Calculated properties

1. ordered Mg<sub>0.5</sub>Zn<sub>0.5</sub>O (space group P3m1): first-order quasi-harmonic phonons in HSE06 (with r2SCAN's k-mesh correction) V(300 K) from first-order QHA with HSE06 11.98 Å3/atom, fraction of the positive contribution to thermal expansion canceled by modes with negative Grüneisen parameters at 300 K (HSE06) 18 %
2. alpha-magnesium sesquicarbide: first-order quasi-harmonic phonons in HSE06 (with r2SCAN's k-mesh correction) V(300 K) from first-order QHA with HSE06 12.71 Å3/atom, fraction of the positive contribution to thermal expansion canceled by modes with negative Grüneisen parameters at 300 K (HSE06) 0.00 %
3. MgTe (space group F-43m): first-order quasi-harmonic phonons in HSE06 (with r2SCAN's k-mesh correction) V(300 K) from first-order QHA with HSE06 34.04 Å3/atom, fraction of the positive contribution to thermal expansion canceled by modes with negative Grüneisen parameters at 300 K (HSE06) 40 %; vs measured: MgTe (P63mc): volume 33.00 Å³/atom (diffraction)
4. TiN (titanium nitride): first-order quasi-harmonic phonons in HSE06 (with r2SCAN's k-mesh correction) V(300 K) from first-order QHA with HSE06 9.41 Å3/atom, fraction of the positive contribution to thermal expansion canceled by modes with negative Grüneisen parameters at 300 K (HSE06) 0.00 %; vs measured: volume 9.51 Å³/atom (diffraction)